Simulation summary

Q: What does HSE06 give for Co2RhNi3Mg6 (space group Immm) (+2% biaxial strain in the (001) plane)?
A: The electronic density of states near the Fermi level (within about 0.4 eV) is 0.366 states/eV per atom, the strain energy is 6.390 meV/atom and the mean in-plane stress σ∥ (positive = tensile) is 3.826 GPa.

Q: What does HSE06 give for L12 TiPt3 (space group Pm-3m) (remark: without LO-TO splitting)?
A: The maximum zone-center phonon frequency (no LO-TO splitting) is 174 cm^-1.

Task: estimate the r2SCAN result for Zr₅Si (space group Cmmm).
Answer: atomic volume 21.0 Å^3/atom

Q: What does LDA+SOC give for KIF2 (space group P63/mmc) (+1.5% biaxial strain in the (10-10) plane)?
A: The minimum optical phonon frequency ω_min at the Γ point (imaginary modes negative) is -39.26 cm^-1.

Q: What does PBEsol give for Y₃Sc₃AuSi₂ (space group P-62m)?
A: The enthalpy of formation is -0.65 eV per atom.

Q: What does MS-PBEl give for MnP-type NiSi (space group Pnma) (+2% biaxial strain in the (100) plane, other dimensions held) (remark: doubtful)?
A: The electronic density of states near the Fermi level (within about 0.2 eV) is 0.242 states/eV per atom.

Q: What does PBEsol give for CsNaLi₂Sn₂S₄ (space group Cm)?
A: The hole effective mass mh* harmonically averaged over directions is 1.776 mₑ, the isotropic shear modulus μ (Hill approximation) is 4.41 GPa, the E_Hill is 11.64 GPa, the Poisson's ratio from the Hill-averaged bulk and shear moduli is 0.320 and the vL (polycrystal) is 2.231 km/s.

Task: estimate the PBEsol result for Fe₄HfSi₃ (space group P4/mmm) (-2% biaxial strain in the (001) plane) (remark: doubtful: the average over energy may be far from the value at the Fermi level itself, and can even change the other way).
Answer: electronic density of states near the Fermi level (within about 0.2 eV) 0.345 states/eV per atom

Task: estimate the r2SCAN result for TiPdSi (space group P6₃mc) (remark: doubtful).
Answer: basal-plane resistivity due to electron-phonon scattering at 300 K 45.41 μΩ·cm, phonon-induced electrical resistivity in the c direction at 300 K 114.1 μΩ·cm, λe-ph 0.278 and electron MFP at 300 K 14.99 nm

Q: What does PBEsol give for HfZrN (space group Pmn2₁)?
A: The vL (polycrystal) is 5.582 km/s, the polycrystalline shear wave velocity is 3.041 km/s and the ΘD (elastic) is 406.0 K.

Task: estimate the PET-OMat-S (machine-learned potential) result for CoPd₇ (space group Fm-3m).
Answer: atomic volume 14.9 Å^3/atom

Q: What does HSE06 give for Li₃Ga (space group Fm-3m) (-3.6% biaxial strain in the (110) plane)?
A: The electronic density of states near the Fermi level (within about 0.2 eV) is 0.325 states/eV per atom, the average electron speed at the Fermi level is 9.682 10⁵ m/s, the strain energy is 9.121 meV/atom and the mean in-plane stress σ∥ (positive = tensile) is -2.992 GPa.

Q: What does PBEsol give for Ni₂GeSb (space group P-6m2)?
A: The atomic volume is 15.2 Å^3/atom.

Task: estimate the HSE06 result for BeCa₃O₄ (space group I-42m).
Answer: theoretical smallest valence-to-conduction band gap at the same k-point 5.326 eV

Task: estimate the r2SCAN result for L12 zirconium trialuminide (remark: without LO-TO splitting).
Answer: maximum zone-center phonon frequency (no LO-TO splitting) 334 cm^-1

Task: estimate the MS1 result for Ta3Cr (space group P4/mmm) (+2% biaxial strain in the (100) plane).
Answer: electronic density of states near the Fermi level (within about 0.2 eV) 1.093 states/eV per atom, average electron speed at the Fermi level 4.527 10⁵ m/s, strain energy 9.481 meV/atom and mean in-plane stress σ∥ (positive = tensile) 5.076 GPa

Task: estimate the r²SCAN+SOC result for YTlSnI6 (space group P312).
Answer: hole effective mass mh* harmonically averaged over directions 2.161 mₑ

Q: What does r²SCAN+SOC give for AgCuIn₂Te₄ (space group I-4)?
A: The atomic volume is 32.2 Å^3/atom.

Task: estimate the optB88-vdW result for Ba₃Ti₂S₇ (space group I4/mmm) (at 2 GPa).
Answer: atomic volume 23.9 Å^3/atom

Q: What does r2SCAN give for Sn₃SeS₅ (space group P3m1)?
A: The theoretical smallest valence-to-conduction band gap at the same k-point is 1.651 eV.

Q: What does PBEsol give for SrLaAgAl (space group F-43m)?
A: The minimum optical phonon frequency ω_min at the Γ point (imaginary modes negative) is 68.43 cm^-1.

Q: What does HSE06 give for PdAu₃ (space group Pmm2)?
A: The theoretical band-gap energy is 0.00 eV.

Q: What does PET-OMAD-S (machine-learned potential) give for Ti₆PdAu (space group Pm-3)?
A: The isotropic shear modulus μ (Hill approximation) is 64.73 GPa, the E_Hill is 167.2 GPa, the C11 is 224.6 GPa, the C12 is 88.65 GPa, the C44 is 62.64 GPa and the Poisson's ratio from the Hill-averaged bulk and shear moduli is 0.292.

Q: What does r2SCAN give for RbC₂N₂I₃ (space group Pmmn)?
A: The theoretical band-gap energy is 3.46 eV.

Q: What does LDA give for PbB2ZrS5O (space group P1)?
A: The atomic volume is 19.0 Å^3/atom.

Q: What does LDA give for Na₂PdC₂ (space group P-3m1) (-3.6% uniaxial strain along [0001], other dimensions held)?
A: The theoretical smallest valence-to-conduction band gap at the same k-point is 0.520 eV.
In experiments on unstrained Na2PdC2 (P-3m1), the smallest direct gap is 2.09 eV (powder, diffuse reflectance).

Task: estimate the r²SCAN+D3(BJ) result for Te₄Sb₃AsSe₂ (space group Cm).
Answer: atomic volume 29.8 Å^3/atom

Q: What does r2SCAN give for InAl5As3P3 (space group P3m1)?
A: The hole effective mass mh* harmonically averaged over directions is 0.320 mₑ.

Q: What does r2SCAN give for SnB2TiS6 (space group R-3) (+0.5% biaxial strain in the (0001) plane)?
A: The atomic volume is 20.2 Å^3/atom.

Task: estimate the HSE06 result for GeGa2O4 (space group Ama2) (+2% biaxial strain in the (010) plane, other dimensions held).
Answer: theoretical band-gap energy 4.49 eV

Q: What does r²SCAN+D3(BJ)-ATM give for silicon disulfide (SiS₂) (space group P3₂21) (at 1.5 GPa) (remark: without LO-TO splitting)?
A: The maximum zone-center phonon frequency (no LO-TO splitting) is 558 cm^-1.
In experiments on SiS2 (bulk chain structure of edge-sharing tetrahedra, Ibam) at ambient pressure, the highest zone-centre phonon is 630 cm⁻¹ (Raman).

Task: estimate the r2SCAN result for Ge₄CuSSe₄ (space group R3m) (remark: doubtful: it relaxed to a cell whose proportions differ from the given one's by over 8%).
Answer: electronic density of states near the Fermi level (within about 0.2 eV) 0.225 states/eV per atom, isotropic shear modulus μ (Hill approximation) 12.16 GPa, E_Hill 32.09 GPa, C11 93.71 GPa, C12 43.11 GPa and C13 19.86 GPa